YO<sub>2</sub>H<sub>2</sub>Cl in P2<sub>1</sub>/m; HSE06; calculated VBM–CBM gap: 6.20 eV
V2ReO7 in Pa-3; HSE06; calculated VBM–CBM gap: 1.02 eV
Ba2Sb2Te5 in P21/c, no spin; HSEsol; calculated VBM–CBM gap: 0.97 eV
YAlB<sub>2</sub>O<sub>6</sub> in P6<sub>3</sub>/m; DD-RSH-CAM with spin-orbit coupling; calculated VBM–CBM gap: 9.42 eV
Bi2O2Se in I4/mmm; HSE06; calculated VBM–CBM gap: 1.10 eV
palladium indium arsenide Pd<sub>3</sub>InAs<sub>3</sub> in Pca2<sub>1</sub>; r2SCAN+rVV10; calculated VBM–CBM gap: 0.00 eV
magnesium zinc sulfide MgZn<sub>3</sub>S<sub>4</sub> in C2; PBEsol; calculated VBM–CBM gap: 1.84 eV [experiment: Zn0.75Mg0.25S (alloy, P63mc): band gap = 3.95 eV (film, 300 K, optical transmission)]
Cs<sub>4</sub>PtAu<sub>2</sub> intermetallic in Pnma; HSE06; calculated VBM–CBM gap: 0.00 eV
V3Fe3Sn4 in R3m; r2SCAN; calculated VBM–CBM gap: 0.00 eV
TaMoO4 in I41md; HSE06; calculated VBM–CBM gap: 1.76 eV
ZrS3 in P21/m; HSE06; calculated VBM–CBM gap: 1.98 eV [experiment: optical gap = 2.17 eV (monoclinic, single crystal, optical transmission)]
Mg<sub>2</sub>P<sub>2</sub>O<sub>6</sub>·10H<sub>2</sub>O in Cm; HSE06; calculated VBM–CBM gap: 6.00 eV
thallium silver sulfide TlAgS<sub>2</sub> in P2/c; HSE06; calculated VBM–CBM gap: 1.49 eV [experiment: TlAgS2 (phase not stated): band gap = 1.1 eV]
TaCo<sub>3</sub>Ru<sub>4</sub> intermetallic in P-6m2; r2SCAN; calculated VBM–CBM gap: 0.00 eV
RbBeSb in Pnma; r2SCAN+rVV10; calculated VBM–CBM gap: 1.20 eV
InTaS4 in P2/c; HSE06+D3; calculated VBM–CBM gap: 1.08 eV
KCO<sub>3</sub> in P2<sub>1</sub>2<sub>1</sub>2; GW (G0W0 from r2SCAN); calculated VBM–CBM gap: 8.93 eV
zinc molybdenum nitride ZnMoN<sub>2</sub> in R3m; HSE06; calculated VBM–CBM gap: 1.13 eV
lithium samarium yttrium telluride LiSm<sub>2</sub>YTe<sub>5</sub> in C2/m; r2SCAN (remark: 4f levels left out); calculated VBM–CBM gap: 0.97 eV
manganese molybdenum oxide Mn<sub>3</sub>MoO<sub>6</sub> in Ia-3; r2SCAN+U; calculated VBM–CBM gap: 0.00 eV
PbMoO4 in P-1; HSE06; calculated VBM–CBM gap: 2.94 eV
RhLi<sub>2</sub>GeO<sub>6</sub> in Pnn2; HSE06; calculated VBM–CBM gap: 1.47 eV
nickel aluminum oxide NiAl<sub>3</sub>O<sub>6</sub> in R3; r2SCAN+U; calculated VBM–CBM gap: 0.95 eV
CuNbO<sub>5</sub>C in P1; r2SCAN+rVV10; calculated VBM–CBM gap: 0.67 eV
thallium indium selenide Tl<sub>2</sub>In<sub>2</sub>Se<sub>3</sub> in P-62m; HSE06+D3; calculated VBM–CBM gap: 0.19 eV
CrP2N4 in P2/c; r2SCAN+rVV10; calculated VBM–CBM gap: 1.91 eV
potassium barium bismuth oxide KBa<sub>4</sub>Bi<sub>3</sub>O in I4/mcm; G0W0 with spin-orbit coupling; calculated VBM–CBM gap: 1.44 eV
PtSnS3 in R3m; HSE06; calculated VBM–CBM gap: 0.00 eV
paramontroseite VO2 in Pnma; r2SCAN+U; calculated VBM–CBM gap: 0.91 eV [experiment: VO2 (P21/c): band gap = 0.6 eV]
CaLaThB3N6 in P-1; an optimally tuned hybrid with spin-orbit coupling; calculated VBM–CBM gap: 3.59 eV
SrBeI4 in I41/a; r2SCAN; calculated VBM–CBM gap: 3.65 eV
SrB2O3(OH)2 in P21/c; HSE06; calculated VBM–CBM gap: 7.49 eV